Simulation summary

| Crystal | Symmetry | System | Method | Remark | Result | lab value |
|---|---|---|---|---|---|---|
| ZnNi2V | P4/mmm, #123 | - | DFT (r2SCAN) | - | cell parameter a 2.564 Å; lattice parameter c 7.044 Å; crystal density 8.380 g/cm3; mean nearest-neighbour distance 2.524 Å | - |
| MgO (magnesium oxide) | - | +2.25% [111] uniaxial strain | DFT (r2SCAN) | - | volume per atom 9.4 A^3/atom | unstrained MgO (Fm-3m): volume 9.34 Å³/atom (diffraction) |
| RhRuYAs2 | I-4m2, #119 | - | PET-MAD-S 1.6 (machine-learned potential) | - | B0 125 GPa | - |
| LiFeZrSnO6 | R3 | - | PBEsol+SOC | not the ground state | maximum local spin moment 3.985 μ_B; magnitude of the largest atomic orbital magnetic moment 0.018 μ_B | - |
| Pd2La2GeAs | P-6m2, #187 | - | vdW-DF3-opt2 | - | density of states within about 0.2 eV of the Fermi energy 0.565 states/eV per atom | - |
| TaSnS2Se2 | P3m1 | - | rVV10 | - | density of states within about 0.2 eV of the Fermi energy 0.568 states/eV per atom | - |
| IrPt3Rh4 | R-3m | at 3 GPa | hybrid DFT (HSE06) | - | computed Eg 0.00 eV | - |
| AuPt2Mg3 | P4/mmm, #123 | - | r2SCAN+SOC | - | density of states within about 0.4 eV of the Fermi energy 0.242 states/eV per atom | - |
| ordered LaCr2Si1.5Ge0.5C | I4mm, #107 | - | DFT-PBEsol | doubtful: the cells may be in different spin or electronic states, so their differences needn't come from the stated change | highest zone-center phonon frequency of the computed cell 661.7 cm^-1 | - |
| Ga4SiGeTe2 | I-4 | - | HISS+SOC | - | computed Eg 1.37 eV | - |
| ordered Hg0.8Mg0.2S0.8Se0.2 | R3m, #160 | - | DFT-PBEsol | - | B0 57 GPa | - |
| Al2B3N5 | I-4m2 | at 10 GPa | PET-OMat-S (machine-learned potential) | - | volume per atom 7.4 A^3/atom | - |